Computed values

Crystal  Space group  System  Theory  Remark  Result  experiment
Cu2AgCo2  R-3m  -  MACE-MPA-0 (machine-learned potential)  -  energy of formation 0.18 eV/atom  -
CoCaO2  P4/mmm  [100] axis strained uniaxially by -1%  PBEsol  -  volume 11.2 Å³/atom  -
BiLiO3  R-3c  -  HSE06  -  calculated band gap 1.66 eV  BiLiO3 (Pccn): optical gap 1.7 eV (diffuse reflectance)
MnAu  Pm-3m  -  WC  not the ground state  volume 15.9 Å³/atom  -
GeSiO4  P21  -  PBEsol  -  mean electron mass 0.67 m_e  -
AlPt3Na  P6/mmm  +2% strain along the [0001] axis, no transverse cell relaxation  PBE  -  calculated band gap 0.00 eV  -
Ti2SrBaO6  Pmm2  +2.4% strain along the [001] axis, no transverse cell relaxation  LDA  -  mean electron mass 0.70 m_e  -
ZrPbO3  Amm2  +2% strain along the [010] axis, no transverse cell relaxation  PBE  -  calculated smallest direct gap 2.942 eV  -
GaInZn4O7  P63/mmc  biaxially strained by -1.2% in the (0001) plane  PBE  -  strain normal to the (0001) plane 0.997 %  -
L12 Ni3Pt  -  -  PBE  -  lattice constant a 3.655 Å; density 12.62 g/cm³; mean distance to the nearest neighbour 2.584 Å; shortest distance from Ni to its first shell of neighbours 2.584 Å; longest distance from Ni to its first shell of neighbours 2.584 Å  a = 3.65 Å (L1_2)
GeSiC2  P3m1  -  MACE-MPA-0 (machine-learned potential)  -  lowest optical phonon at the zone centre (negative if imaginary) 192.8 cm⁻¹  -
BC2N  P2221  -  HSE06@PBE  -  calculated band gap 3.36 eV  BC2N (phase not stated): band gap 2.0 eV
AlAgLi2N2  Pmn21  -  PBE  -  hole mass (harmonic mean over directions) 1.761 m_e  -
rock salt GeTe  -  -  r²SCAN  -  volume 26.6 Å³/atom  volume 26.81 Å³/atom (diffraction)
Cu3LaBa2O7  Pmmm  [001] axis strained uniaxially by -1%  optB88-vdW  doubtful  density of states within about 0.4 eV of the Fermi level 0.391 states/eV per atom  -
SnGeSi2O8  Pm  -  rigid-ion Morse (force field)  -  lowest optical phonon at the zone centre (negative if imaginary) -99.88 cm⁻¹  -
ZrSiC2  P3m1  -  PBEsol  -  calculated smallest direct gap 0.850 eV  -
IrRu  P4/mmm  shear strain of +0.75% between the [001] and [110] directions  PBEsol  -  lowest optical phonon at the zone centre (negative if imaginary) 155.1 cm⁻¹  -
SnPbO3  Amm2  -  MACE-MPA-0 (machine-learned potential)  without LO-TO splitting  top optical phonon 590 cm-1  -
ZnSnAsSb  R3m  +1% uniaxial strain along [1-100]  r2SCAN+SOC  doubtful  density of states within about 0.2 eV of the Fermi level 0.025 states/eV per atom  -
CsRbCl2  P-3m1  -  PBEsol  -  elastic constant C33 30.25 GPa; elastic constant C44 9.96 GPa  -
h-BN  P63/mmc  (0001) in-plane biaxial strain of +1.5%, no out-of-plane cell relaxation  GFN1-xTB (tight binding)  -  lowest optical phonon at the zone centre (negative if imaginary) 18.25 cm⁻¹  -
Al2GaIn3N6  Cm  [100] axis strained uniaxially by -3%  PET-OMat-S (machine-learned potential)  -  volume 13.3 Å³/atom  -
rhombohedral GaLaO3  -  same cell size and shape as GdGaO3  PBE  -  mean distance to the nearest neighbour 2.061 Å; mean distance from the La site to its 6 nearest neighbours 2.584 Å  -
Al4AsPSb2  Pm  -  PET-MAD-S 1.6 (machine-learned potential)  -  volume 25.3 Å³/atom  -
BaGe  Cmcm  +2% uniaxial strain along [001]  PBE  doubtful  mean Fermi velocity 3.194 10⁵ m/s  -
MoZrN2  P-3m1  biaxially strained by +1% in the (0001) plane  PBEsol  -  strain normal to the (0001) plane -0.549 %  -
ZnCu  R-3m  biaxially strained by +2.25% in the (0001) plane  PBE  doubtful  energy relative to the unstrained cell 9.208 meV/atom  -
Cd3Hg2S3Se2  R3m  -1% biaxial strain in the (0001) plane  PBE  -  lowest optical phonon at the zone centre (negative if imaginary) 18.71 cm⁻¹  -
PbSi4CGe4  R3m  pressurized to 4 GPa  rev-vdW-DF2  -  lattice constant a 3.488 Å; lattice constant c 55.81 Å; density 5.269 g/cm³; mean distance to the nearest neighbour 2.279 Å; shortest distance from Pb to its first shell of neighbours 2.476 Å; longest distance from Pb to its first shell of neighbours 2.476 Å  -
Co2PI  P-6m2  -  SCAN  -  density of states within about 0.2 eV of the Fermi level 0.654 states/eV per atom; mean Fermi velocity 3.264 10⁵ m/s  -
Sn2LaNaO6  Fm-3m  pressurized to 12 GPa  PET-MAD-S 1.6 (machine-learned potential)  -  bulk modulus 225 GPa  -